Simulation summary

formula & space group & case & theory & remark & result & measured \\
\hline
tetragonal intermetallic Mn3Co3Ga2 & #115 & - & PET-OMat-S (machine-learned potential) & - & lowest zone-centre optic mode frequency (negative when imaginary) 129.6 cm^-1 & - \\
cubic ordered Sn0.125Si0.875 & #215 & uniaxially strained by +1.5% along [110], zero transverse strain & GW (G0W0@PBE) & - & calculated E_g (direct) 0.599 eV & - \\
orthorhombic CsRbSiBrI5 & #44 & ε_biax = +1.6% in the (001) plane & DFT-r2SCAN & - & strain energy 0.821 meV/atom; mean in-plane stress (negative in compression) 0.206 GPa & - \\
antifluorite Mg2Ge & - & - & HSE06@PBE & - & calculated E_g (direct) 1.704 eV & smallest direct gap = 1.64 eV \\
cubic intermetallic Cu2AuIn & #216 & under 8 GPa pressure & SevenNet-l3i5 (machine-learned potential) & - & lowest zone-centre optic mode frequency (negative when imaginary) 94.72 cm^-1 & - \\
tetragonal sodium aluminum sulfide NaAlS2 & #141 & - & DFT-PBEsol & without LO-TO splitting & highest optical phonon frequency at Γ 470 cm^-1 & - \\
orthorhombic RbScOSe & #25 & - & DFT-r2SCAN & - & average electron effective mass 0.48 m₀ & - \\
half-Heusler YAuSn & - & - & DFT-PBEsol & - & atomic volume 24.4 Å3/atom & YAuSn (P63mc): volume = 22.87 Å³/atom (diffraction) \\
tetragonal thallium sodium nickel fluoride TlNaNiF4 & #107 & - & LDA+U & - & maximum site-projected spin moment 1.765 μB & - \\
orthorhombic intermetallic W2RuPt & #25 & - & SevenNet-l3i5 (machine-learned potential) & without LO-TO splitting & highest optical phonon frequency at Γ 203 cm^-1 & - \\
ZnIn2Se4 & Aem2 & +1.2% biaxial strain in the (001) plane & SCAN & - & directionally averaged hole effective mass (harmonic mean) 0.383 m₀ & - \\
RuNiAl2 & P4/mmm & - & PW91 & - & incompressibility 184 GPa & - \\